Computed values

Compound & Symmetry & System & Theory & Formation energy from the elements [eV atom⁻¹] & observed \\
\hline
ScFe$_{4}$P$_{2}$ & P4$_{2}$/mnm & nonmagnetic calculation & r2SCAN meta-GGA & -0.43 & - \\
CoSn-type iron monostannide & - & - & DFT (PBE) & 0.00 & - \\
sodium cobalt phosphate (NaCoPO$_{4}$) & Aem2 & - & DFT (PBE) & -1.81 & - \\
CoIrGe$_{2}$ & Pmn2$_{1}$ & - & r2SCAN meta-GGA & -0.19 & - \\
RbKMg$_{2}$P$_{2}$ & P4/nmm & - & r2SCAN+rVV10 & -0.81 & - \\
RuP4H4 & C2/c & - & r2SCAN meta-GGA & -0.24 & - \\
KCoS$_{2}$ & Cmcm & - & r2SCAN meta-GGA & -0.78 & - \\
zircon-type cerium orthovanadate & - & - & DFT (PBE) & -2.98 & - \\
Zr$_{2}$Pt$_{2}$GaSb & Pmn2$_{1}$ & - & r2SCAN+D3 & -1.12 & - \\
LiAuI4 & P-1 & - & HSE06 hybrid DFT & -0.52 & - \\
NaSrLaH$_{6}$ & P3 & - & r2SCAN meta-GGA & -0.58 & - \\
LiAg$_{2}$SbS$_{3}$ & Cc & - & r2SCAN+rVV10 & -0.49 & - \\
copper manganite (CuMn$_{2}$O$_{4}$) & P2/m & - & r2SCAN+rVV10 & -1.71 & - \\
Cs$_{3}$KBeSe$_{3}$ & P31c & - & r2SCAN+rVV10 & -1.26 & - \\
β-lithium aluminum oxide & - & - & DFT (PBE) & -2.72 & LiAlO2 (P41212): formation enthalpy = -1188 kJ/mol (298.15 K, isoperibol solution calorimetry) \\
barium iridate (BaIrO$_{3}$) & Pnma & - & DFT (PBE) & -1.64 & - \\